Computed values

| Formula | Symmetry | Functional | Remark | Formation energy [eV per atom] | measured |
|---|---|---|---|---|---|
| Ni2H | P-3m1 | optB88-vdW//rev-vdW-DF2 | not checked against measurements | 0.0 | NiH0.5 (alloy): formation enthalpy = -2.2 kJ/mol, or -0.0152 eV/atom (298 K, calorimetry) |
| CrB-type VB | - | rev-vdW-DF2 | not checked against measurements | -0.9 | formation enthalpy = -138.49 kJ/mol (298 K) |
| Nb3B2 | P4/mbm | r2SCAN+rVV10//rev-vdW-DF2 | not checked against measurements | -0.7 | - |
| Mo2N | I41/amd | RPBE//rev-vdW-DF2 | not checked against measurements; has imaginary modes | -0.1 | formation enthalpy = -81.9 kJ/mol, or -0.283 eV per atom (at 298 K, by combustion calorimetry) |